Computed values

In2 S1 Se1 [Pm, #6], +2.4% biaxial strain in the (001) plane, other dimensions held by PBE+D3(BJ) → mean distance to the nearest neighbour 2.608 Å, shortest distance from S to its first shell of neighbours 2.562 Å, longest distance from S to its first shell of neighbours 2.581 Å
wurtzite InP [P63mc, #186], +1.2% uniaxial strain along [0001] by PET-OMat-S (machine-learned potential) → volume 27 Å³ per atom; vs measured: unstrained InP (F-43m): volume 25.27 Å³/atom (diffraction)
Al1 N4 Sc2 Y1 [Pmm2, #25] by r²SCAN → lattice constant a 3.186 Å, lattice constant b 4.575 Å, lattice constant c 6.391 Å, density 4.667 g/cm³, mean distance to the nearest neighbour 2.207 Å
Mg1 O2 Pb1 [Amm2, #38], -1.5% biaxial strain in the (010) plane by GGA-PBEsol → volume 14 Å³ per atom
Mo3 N4 W1 [P63mc, #186] by GGA-PBEsol (remark: without LO-TO splitting) → highest zone-center phonon 658 cm⁻¹
Cd5 Hg1 Se6 [P-3m1, #164], at 0.5 GPa by GGA-PBEsol → change in volume -0.680 %
S1 Sn3 Te2 [P-3m1, #164], +2% uniaxial strain along [0001], other dimensions held by GGA-PBE → energy relative to the unstrained cell 2.227 meV/atom, uniaxial stress, positive in tension 1.255 GPa
B1 C1 In3 Pt3 [Amm2, #38] by GGA-PBE → density 9.209 g/cm³, mean distance to the nearest neighbour 2.358 Å, lattice constant a 3.199 Å, lattice constant b 6.779 Å, lattice constant c 15.84 Å, mean distance from the In site to its 2 nearest neighbours 2.915 Å
rock-salt ZrN by DFT-LDA (remark: without LO-TO splitting) → highest zone-center phonon 514 cm⁻¹
Cd1 O2 Zn1 [P4/mmm, #123] by PW91 → density of states at the Fermi level 0.046 states/eV per atom
sulvanite-type Cu3TaS4 [P-43m] by WC → hole mass (harmonic mean over directions) 0.765 m_e
C2 Mo1 Si1 Ti2 [P63mc, #186] by GGA-PBE → lattice constant a 3.075 Å, lattice constant c 17.49 Å, density 5.652 g/cm³, mean distance to the nearest neighbour 2.206 Å
Sc2Ge2Te5 [P-3m1], -3.6% uniaxial strain along [0001] by GLLB-SC → hole mass (harmonic mean over directions) 0.240 m_e
Hf1 Si4 Ti3 [Pmc21, #26] by GGA-PBEsol → density of states within about 0.4 eV of the Fermi level 0.380 states/eV per atom, energy relative to the Pm order with 30% unlike pairs 7.601 meV/atom
Mg17Eu2Ru4 [I-42m] by PBE+U → largest spin moment on one atom 6.750 μB
N2 Nb1 V1 [P63/mmc, #194], on the lattice of VMoN2 by AM05 → density of states within about 0.2 eV of the Fermi level 0.284 states/eV per atom
Au1 Nb1 O7 Se2 [Cmcm, #63] by DFT-LDA (remark: doubtful: it includes the strain energy of another functional's geometry) → formation energy -1.4 eV per atom
Al2 As5 Ga3 [Imm2, #44] by GGA-PBE → electron effective mass 0.07 electron masses
Ta2NbSbO10 [Pmm2] by PET-OMat-S+D3(BJ) (machine-learned potential) (remark: without LO-TO splitting) → highest zone-center phonon 859 cm⁻¹
O6 Sn1 Sr2 Ti1 [P4/mmm, #123], at 2 GPa by r²SCAN → change in volume -1.099 %
Al4 N3 Sb1 [Cm, #8], on the lattice of Al4AsN3 by optB88-vdW → density of states within about 0.2 eV of the Fermi level 0.149 states/eV per atom
Ga1 In2 N3 [Imm2, #44] by r²SCAN (remark: without LO-TO splitting) → highest zone-center phonon 629 cm⁻¹
Mn2 Si2 Y1 [I4/mmm, #139] by LAK (remark: doubtful: it includes the strain energy of another functional's geometry) → formation energy -0.4 eV per atom
Al2 B1 In1 P4 [P3m1, #156], +1.5% uniaxial strain along [0001] by GGA-PBEsol → energy relative to the unstrained cell 2.556 meV/atom, uniaxial stress, positive in tension 2.862 GPa